At the AM05 level, scheelite F4GdLi shows a Gd spin magnetic moment ms of 6.82 μ_B.
According to DFT-PBEsol, Gd2CuO4 (gadolinium copper oxide) in I4/mmm, no. 139 has a formation energy per atom of -2.7 eV per atom.
According to PBE0, rock-salt BaSe in Fm-3m has a computed band gap of 3.5 eV. Experimentally, it has a band gap of 3.42 eV (NaCl type, single crystal, 2 K, indirect, X conduction band to Γ valence band).
At the rVV10 level, W10O29 in P2/m shows a cell parameter a of 12.204 angstrom, a unit-cell edge length b of 3.826 angstrom, a cell length c of 23.950 angstrom and an angle β between lattice vectors a and c of 94.44 deg. In experiments on W10O29 (P2/m), a = 12.08, b = 3.782, c = 23.62 Å (polycrystal, powder X-ray diffraction, on the paper's own axes).
According to r2SCAN0, AlC3Ta4 MAX phase has a G_iso of 163 GPa, an isotropic Young's modulus of 406 GPa, a ν_iso of 0.243, an elastic stiffness c11 of 480 GPa, an elastic stiffness c12 of 177 GPa and an elastic stiffness c13 of 168 GPa. Experiment gives it a shear modulus of 132 GPa (β, 413 MAX phase), a Young's modulus of 324 GPa (β, 413 MAX phase) and a Poisson's ratio of 0.23 (β).
According to HSEsol, rock-salt BaS in Fm-3m, no. 225 has a computed smallest valence-to-conduction band separation at the same k-point of 3.08 eV. Experiment gives it a smallest direct gap of 3.94 eV (NaCl type, single crystal, 2 K, direct gap at X point).
At the PBEsol+U level, alpha′-NaO5V2 (at the r2SCAN-D3 optimized geometry) (remark: on the structure from r²SCAN+D3) shows an electronic part of the relative permittivity (εel) of 8.55. As measured, NaO5V2 (Pmmn) has an electronic permittivity of 4.9 (single crystal, along a, 300 K, oscillator fit to infrared reflectivity).
According to revTPSS, O21Pb4Se6V2 in Fdd2, no. 43 has a computed band gap of 2.5 eV.